First-principles data

TiSiC2 (R3m), +2% biaxial strain in the (0001) plane
functional: PBEsol
cell volume per atom: 12.0 Å³/atom

tetragonal AlN3Sc2 (I4/mmm), +1.5% uniaxial strain parallel to [001]
functional: revPBE
cell volume per atom: 10.9 Å³/atom

tetragonal Hf2N4TiZr (I-4m2)
functional: r²SCAN
cell volume per atom: 11.3 Å³/atom

CuPt-ordered AlInP2 (R3m)
functional: PET-OMat-S+D3(BJ) (machine-learned potential)
cell volume per atom: 22.8 Å³/atom

trigonal GaN2Sc (P3m1)
functional: PET-OMat-S (machine-learned potential)
cell volume per atom: 13.2 Å³/atom

trigonal C3TiZr2 (P-3m1)
functional: r²SCAN
cell volume per atom: 12.1 Å³/atom

Cd3HgTe4 (P-43m)
functional: LDA
cell volume per atom: 33.1 Å³/atom

trigonal AlCNTi (P3m1)
functional: PET-MAD-S 1.6 (machine-learned potential)
cell volume per atom: 11.1 Å³/atom

monoclinic niobium diarsenide (C2/m)
functional: PBEsol
cell volume per atom: 17.7 Å³/atom
measured: volume = 18.01 Å³/atom (295 K, diffraction)

rock-salt CsCl (Fm-3m)
functional: PBEsol
cell volume per atom: 41.1 Å³/atom
measured: volume = 43.24 Å³/atom (diffraction)

Sr4Cl7F (P-43m)
functional: PET-OMAD-S (machine-learned potential)
cell volume per atom: 26.1 Å³/atom

body-centered cubic vanadium metal, ε_biax = -1% in the (001) plane
functional: MEAM (force field)
cell volume per atom: 13.8 Å³/atom
measured: unstrained V (Im-3m): volume = 13.86 Å³/atom (diffraction)

rock-salt magnesium monosulfide
functional: PET-OMAD-S+D3(BJ) (machine-learned potential)
cell volume per atom: 16.7 Å³/atom
measured: volume = 17.61 Å³/atom (diffraction)

CuAu-ordered InGaP2 (P-4m2)
functional: PBE
cell volume per atom: 23.7 Å³/atom

cubic Hf3N4V (Pm-3m)
functional: PET-OMat-S (machine-learned potential)
remark: not the ground state
cell volume per atom: 11.2 Å³/atom

matlockite-type BaClF, P = 3 GPa
functional: PET-OMAD-S (machine-learned potential)
cell volume per atom: 21.4 Å³/atom
measured: BaClF (P4/nmm) at ambient pressure: volume = 23.56 Å³/atom (diffraction)

tetragonal SSeZn2 (P-4m2)
functional: PBEsol
cell volume per atom: 20.7 Å³/atom

trigonal AuPdSbSn (P3m1)
functional: r²SCAN
cell volume per atom: 21.8 Å³/atom

cubic B4PSb3 (P-43m)
functional: PBE
cell volume per atom: 16.5 Å³/atom

trigonal C3Ta2Zr (P-3m1)
functional: r²SCAN
cell volume per atom: 11.7 Å³/atom

w-boron nitride, P = 16 GPa
functional: GFN1-xTB (tight binding)
cell volume per atom: 5.7 Å³/atom
measured: BN (F-43m) at ambient pressure: volume = 5.91 Å³/atom (diffraction)

rhombohedral barium silicide (R-3m)
functional: PBEsol
cell volume per atom: 26.5 Å³/atom
measured: BaSi2 (P-3m1): volume = 25.20 Å³/atom (diffraction)

MoSi2-type Al2Os, ε_biax = -1% in the (110) plane
functional: SevenNet-l3i5 (machine-learned potential)
cell volume per atom: 13.9 Å³/atom

cristobalite-like boron orthophosphate, ε_biax = +1.5% in the (001) plane
functional: PET-OMat-S (machine-learned potential)
cell volume per atom: 11.2 Å³/atom
measured: unstrained BPO4 (I-4): volume = 10.38 Å³/atom (diffraction)